Simulation summary

PET-OMAD-S (machine-learned potential) gives monoclinic Zn₃Cd₅Te₈ [Cm, No. 8] a lowest Γ-point phonon frequency excluding acoustic modes (imaginary reported as negative) of 26.47 cm⁻¹.
DFT (PBE) gives rhombohedral Sn₂Rb₂O₃ [R3̄m, No. 166] (ε_biax = +0.5% in the (0001) plane) a length of lattice vector a of 6.269 angstrom, a c of 15.32 angstrom, a calculated density of 4.360 g/cm^3, an average nearest-neighbor distance of 2.386 angstrom, a shortest O–X distance (X in the first shell) of 2.087 angstrom and a longest O bond length in the first coordination shell of 2.087 angstrom. As measured, unstrained Sn2Rb2O3 (R-3m) has a = 6.086, c = 15.101 Å (diffraction).
DFT (PBEsol) predicts that tetragonal CeO₂ [I4₁/amd, No. 141] has a V/N of 17.9 Å³ per atom. Experiment gives CeO2 (Fm-3m) a volume of 13.20 Å³/atom (diffraction).
DFT (PBE) predicts that fluorite-type Al₂Au has a Debye temperature (elastic) of 285.5 K. When Al2Au (Fm-3m) is measured, the Debye temperature is 192 K (from 197Au recoil-free fraction, Mössbauer recoil-free fraction).
PET-MAD-S 1.6+D3(BJ) (machine-learned potential) gives trigonal Hf₂SSe₃ [P3m1, No. 156] a formation enthalpy of -1.63 eV per atom.
SCAN gives cubic SnAgCoMn [F4̄3m, No. 216] (uniaxial strain ∥ [111]: +1.6%) (remark: doubtful) an energy difference ΔE with respect to the unstrained lattice of 1.759 meV/atom and a uniaxial normal stress (compression negative) of 2.388 GPa.
rev-vdW-DF2 predicts that trigonal Pb₃Sn₃C₄Ge₂ [P3m1, No. 156] (at a pressure of 4.5 GPa) has a density of electronic states g(E) within roughly 0.4 eV on either side of the Fermi level of 0.200 states/eV per atom.
DFT (PBE) predicts that Mg2ScGa3O8 [Cm] (+0.75% biaxial strain in the (001) plane) has a conduction-band effective mass of 0.30 m_0.
PBE+U gives triclinic NiAg₂NaF₆ [P1, No. 1] a length of lattice vector a of 5.633 angstrom, a length of lattice vector b of 5.683 angstrom and a c of 6.020 angstrom.
WC gives HfZrN2 [P4/mmm] (+0.8% biaxial strain in the (001) plane) a density of electronic states g(E) within roughly 0.2 eV on either side of the Fermi level of 0.311 states/eV per atom and a mean Fermi velocity ⟨vF⟩ of 10.04 10⁵ m/s.
DFT (PBE) gives monoclinic GaZnAgAs₂ [P2/m, No. 10] a V/N of 20.3 Å³ per atom.
PET-MAD-S 1.6 (machine-learned potential) predicts that rhombohedral LiSbS₂ [R3̄m, No. 166] has a bulk modulus B of 45 GPa.
DFT (PBEsol) gives monoclinic Pt₇TiSi₅Ge₃ [Pm, No. 6] (uniaxial strain ∥ [100]: +0.75%) a V/N of 15.5 Å³ per atom.
SevenNet-l3i5 (machine-learned potential) gives tetragonal Ru₂WNb₂Ta [P4mm, No. 99] a single-crystal elastic constant C44 of 47.60 GPa, a Poisson's ratio (Hill) of 0.432, a speed of sound (longitudinal, polycrystalline) of 4.347 km/s, a polycrystalline transverse sound velocity of 1.507 km/s and a Debye temperature (elastic) of 200.4 K.
DFT (PBE) predicts that delta-Ni₃Sb has a longest Ni bond length in the first coordination shell of 2.701 angstrom.
rev-vdW-DF2 gives Sr2BiTaO6 [Pmm2] (remark: doubtful) a conduction-band effective mass of 2.99 m_0.
GFN1-xTB (tight binding) predicts that orthorhombic Ga₄PAs₂Sb [Amm2, No. 38] has a VRH shear modulus G of 28.89 GPa and a modulus of elasticity (Hill average) of 74.50 GPa.
DFT (PBE) predicts that TiSiC2 [P63mc] has a calculated Eg^dir of 1.022 eV.
AM05 predicts that trigonal Sn₃SSeTe [P3m1, No. 156] has a V/N of 27.0 Å³ per atom.
PET-MAD-S 1.6 (machine-learned potential) gives Sn3Se2Te [I4/mmm] (-2% biaxial strain in the (100) plane) an energy difference ΔE with respect to the unstrained lattice of 6.266 meV/atom and a direction-averaged in-plane stress σip (positive for tension) of -1.752 GPa.
DFT (PBEsol) predicts that tetragonal Ni₁₂PdCoMn₂ [I4/mmm, No. 139] has a calculated density of 9.320 g/cm^3, an average nearest-neighbor distance of 2.459 angstrom, a length of lattice vector a of 4.974 angstrom, a c of 14.11 angstrom and an average distance from the Pd site to its 12 nearest neighbors of 2.510 angstrom.
SCAN gives TiAs [Fm-3m] a density of electronic states g(E) within roughly 0.2 eV on either side of the Fermi level of 0.763 states/eV per atom and a mean Fermi velocity ⟨vF⟩ of 4.560 10⁵ m/s.
DFT (PBEsol) gives trigonal Cd₅SnO₆ [P31m, No. 157] a V/N of 16.3 Å³ per atom.
AM05 predicts that monoclinic Ni₃Pt₅Ge₂Si₆ [Pm, No. 6] (uniaxial strain ∥ [100]: +1.5%) has a density of electronic states g(E) within roughly 0.4 eV on either side of the Fermi level of 0.308 states/eV per atom.
PET-OMat-S (machine-learned potential) predicts that hexagonal NiSe (ε_biax = +1% in the (0001) plane) has a V/N of 15.5 Å³ per atom. Experiment gives unstrained NiSe (P63/mmc) a volume of 15.51 Å³/atom (diffraction).
PET-OMAD-S (machine-learned potential) predicts that orthorhombic Ti₇HfN₄ [Imm2, No. 44] has a lowest Γ-point phonon frequency excluding acoustic modes (imaginary reported as negative) of -179.4 cm⁻¹.
DFT (PBEsol) predicts that tetragonal ZnMg₂O₃ [I4/mmm, No. 139] has a static dielectric constant ε0 of 13.7.
DFT-LDA predicts that hexagonal WAsI [P6̄m2, No. 187] (at a pressure of 2 GPa) has a calculated energy band gap of 0.00 eV.
DFT (PBEsol) predicts that Cd3S2Te [I-4m2] has a calculated energy band gap of 0.51 eV.
DFT-LDA predicts that trigonal Cd₂AsBr [P3m1, No. 156] (remark: without LO-TO splitting) has a highest phonon wavenumber at q = 0 (without LO–TO splitting) of 211 cm⁻¹.
DFT (PBEsol) predicts that tetragonal Al₈Co₄Hf [I4/mmm, No. 139] (ε_biax = +4.5% in the (110) plane) has a length of lattice vector a of 8.430 angstrom, a c of 5.234 angstrom, a calculated density of 5.639 g/cm^3, an average nearest-neighbor distance of 2.517 angstrom, a shortest Hf–X distance (X in the first shell) of 2.811 angstrom and a longest Hf bond length in the first coordination shell of 3.349 angstrom.
PET-OMAD-S (machine-learned potential) gives hexagonal MoZrN₂ [P6̄m2, No. 187] (uniaxial strain ∥ [11̄00]: +1%) an energy difference ΔE with respect to the unstrained lattice of 0.893 meV/atom and a uniaxial normal stress (compression negative) of 2.735 GPa.